Calculated properties

When the InScN2 (1 1 0) surface in P4/mmm, no. 123 (4.6 Å thick film) is calculated with PBEsol (remark: doubtful: the gap is so narrow that the bands may be crossed or inverted), the calculated smallest direct gap is 0.580 eV.
We ran PBEsol on a neutral Pb-site vacancy (VPb) in Pb2SSe in R-3m, no. 166 (28-atom supercell) and found that its avg. 1NN radial relaxation around the defect (+ outward, − inward) is 0.119 Å and its displacement d_max of the most displaced host atom is 0.177 Å.
When the ZrGa2-type Al2Ti (0 1 0) surface (6.0 Å thick film) is calculated with LDA, the electron work function is 4.17 eV.
When the ThSbTe (1 0 0) surface in P4/nmm, no. 129 (10.9 Å thick film) is calculated with PET-OMat-S (machine-learned potential), the E_surf is 0.72 J/m².
We ran r²SCAN on a neutral Se vacancy in a sheet of TiSe2 (36-atom cell) and found that its electron work function is 5.26 eV.
When rock-salt YS in Fm-3m is calculated with PBE, the lattice parameter a is 5.526 Å, the crystal density is 4.760 g cm⁻³, the mean NN distance is 2.763 Å and the average distance between S and its 6 nearest neighbours is 2.763 Å. Experiment gives it a = 5.466 Å (NaCl type) and a density of 4.95 g/cm³ (cubic, theoretical density).
When the (110) surface of ScVGe4 in F222 (8.7 Å film) is calculated with SevenNet-0 (machine-learned potential), the E_surf is 0.80 J/m².
When Si3GeSn2 in P3m1 is calculated with MACE-MPA-0 (machine-learned potential), the lowest Γ-point phonon frequency excluding acoustic modes (imaginary reported as negative) is 53.45 1/cm.
We ran PBE on Zn on the Al site (ZnAl) in Al2Hf5C3 in C2/m, no. 12 (1 of 6 replaced) and found that its DOS near E_F (about ±0.4 eV) is 0.344 states/eV per atom.
We ran PBE0 on CuPt-type GaInAs2 and found that its calculated energy band gap is 1.19 eV. In experiments on Ga0.5In0.5As (alloy, F-43m), the band gap is 0.75 eV.
We ran PBE on the Fe2BaS3 (1 1 0) surface in Cmcm, no. 63 (20.3 Å thick film) (remark: doubtful) and found that its E_surf is 0.32 J/m².
When a neutral Si-site vacancy (VSi) in LiNbO3-type MgSiO3 (40-atom supercell, referenced to the pure elements) is calculated with r²SCAN+D3(BJ)-ATM, the energy of formation is 14.18 eV.
When the LiRbF2 (0 0 1) surface in C2/c, no. 15 (11.6 Å thick film) is calculated with PBE, the VBM depth below vacuum is 6.03 eV.
When the (11-20) surface of layered hexagonal AlN in P63/mmc (8.3 Å film) is calculated with PBE, the mean NN distance is 1.891 Å, the extent of the slab's atomic coordinates along the surface normal is 6.701 Å and the smallest interatomic separation is 1.873 Å.
We ran PBE on the (100) surface of WMoSi4 in C2/m (4.1 Å film) and found that its electron work function is 4.71 eV.
We ran rSCAN on L12 Cu3Au (remark: doubtful: it includes the strain energy of another functional's geometry) and found that its formation energy from the elements is -0.03 eV atom⁻¹. As measured, it has a formation enthalpy of -29 kJ/mol (320 K).
When Cu3BrI2 in Imm2, no. 44 is calculated with PET-OMAD-S (machine-learned potential), the arithmetic mean of the Voigt and Reuss shear moduli is 14.55 GPa, the Hill Young's modulus E_H is 39.82 GPa, the ν (Hill average) is 0.368, the longitudinal acoustic velocity (polycrystalline average) is 3.451 km s⁻¹, the aggregate shear-wave velocity V_S is 1.578 km s⁻¹ and the Debye temperature (elastic) is 181.5 K.
We ran PBE on TiHfSi2 in Pmn2_1, no. 31 and found that its DOS near E_F (about ±0.4 eV) is 0.348 states/eV per atom.
When a neutral W antisite on the Mo site (WMo) in Mo2WSi6 in C222, no. 21 (36-atom supercell, referenced to the pure elements) is calculated with PET-OMat-S (machine-learned potential), the energy of formation is 0.56 eV.
When In2SeS in Pmn2_1, no. 31 is calculated with PET-MAD-S 1.6+D3(BJ) (machine-learned potential), the aggregate shear-wave velocity V_S is 1.924 km s⁻¹ and the Debye temperature (elastic) is 216.6 K.
When the Sn3Ge3SeS2Te3 (0 1 0) surface in Cm, no. 8 (12.4 Å thick film) is calculated with revPBE, the CBM depth below vacuum is 3.72 eV.
When the CoSbS (0 0 1) surface in P2_13, no. 198 (11.7 Å thick film) is calculated with PBE, the E_surf is 0.84 J/m².
We ran PBEsol on the neutral Mg self-interstitial (Mg_i) in D019 SnMg3 (24-atom supercell) and found that its DOS near E_F (about ±0.4 eV) is 0.367 states/eV per atom.
When Mn substituting for Ir in IrSi in P213 (1 in 16) is calculated with SCAN (remark: doubtful: the cell isn't fully relaxed), the net spin magnetic moment per cell is 1.778 μ_B and the maximum local spin moment is 1.888 μ_B.
When a two-dimensional (2D) nanosheet of Bi2Te2S in R-3m, no. 166 (2-layer-thick film) is calculated with MACE-MPA-0+D3(BJ) (machine-learned potential), the energy of cleavage is 0.42 J/m².
We ran SevenNet-l3i5 (machine-learned potential) on the IrBa2O4 (0 0 1) surface in I4/mmm, no. 139 (6.5 Å thick film) and found that its E_surf is 0.37 J/m².
When a (111)-oriented film of Au (thickness of about 12 Å, with substitution of the outermost Au by Al) is calculated with r²SCAN, the electron work function is 4.29 eV.
When the (110) surface of Mg2PdZn in P4/mmm (9.1 Å film) is calculated with PBEsol, the DOS near E_F (about ±0.2 eV) is 0.398 states/eV per atom.
When a neutral Hf-on-Zr antisite in HfZr2TiO8 in C222 (36-atom cell) is calculated with PBE, the calculated max. energy gap near E_F is 2.996 eV and the calculated occupied-unoccupied gap is 2.996 eV.
We ran PBEsol on a (0001)-oriented film of Cd3Th (~10 Å thick) and found that its lattice parameter a is 6.734 Å, its mean NN distance is 3.031 Å and its thickness t measured between outermost atomic centres is 7.441 Å.
When Zn on the Mn site (ZnMn) in AlMnO3 in P-1, no. 2 (1 of 6 replaced) is calculated with AM05, the net spin magnetic moment per cell is 3 μ_B and the maximum local spin moment is 3.549 μ_B.
We ran PBE+D3(BJ) on the (111) surface of Mg3Bi in Pm-3m (15.8 Å film) (remark: doubtful) and found that its DOS near E_F (about ±0.2 eV) is 0.437 states/eV per atom.